{"compound": "Li6As2O6SeS", "space_group": "R3, rhombohedral", "method": "GGA-PBEsol", "mean electron mass [electron masses]": 0.90}
{"compound": "B3 CaO", "measured": "CaO (Fm-3m): band gap = 7.03 eV", "method": "r²SCAN", "calculated band gap [eV]": 3.76}
{"compound": "ordered ScSi0.5Ge0.5S3", "space_group": "R3, rhombohedral", "method": "MACE-MPA-0+D3(BJ) (machine-learned potential)", "shear modulus (Hill average) [GPa]": 23.47, "Young's modulus (Hill average) [GPa]": 58.52, "elastic constant C11 [GPa]": 121.2, "elastic constant C12 [GPa]": 32.56, "elastic constant C13 [GPa]": 14.99, "elastic constant C33 [GPa]": 38.35}
{"compound": "ordered MgS0.25Se0.75", "space_group": "Pm-3m, cubic", "system": "at 12 GPa", "method": "DFT-LDA", "calculated smallest direct gap [eV]": 2.057}
{"compound": "ordered PbS0.25Se0.5Te0.25", "space_group": "P2/m, monoclinic", "method": "DFT-LDA", "remark": "doubtful: the gap is so narrow that the bands may be crossed or inverted", "calculated smallest direct gap [eV]": 0.111}
{"compound": "ScIr2CuB2", "space_group": "Cmmm, orthorhombic", "method": "GGA-PBEsol", "remark": "without LO-TO splitting", "top optical phonon [cm⁻¹]": 644}
{"compound": "Hf4N4SO", "space_group": "Cmmm, orthorhombic", "method": "DFT-LDA", "remark": "doubtful", "mean electron mass [electron masses]": 0.29}
{"compound": "rutile SnO2", "space_group": "P42/mnm, tetragonal", "system": "+0.8% uniaxial strain along [110]", "measured": "unstrained SnO2 (rutile, P42/mnm): highest zone-centre phonon = 779.5 cm⁻¹ (powder, 80 K, Raman spectroscopy)", "method": "GGA-PBEsol", "remark": "without LO-TO splitting", "top optical phonon [cm⁻¹]": 726}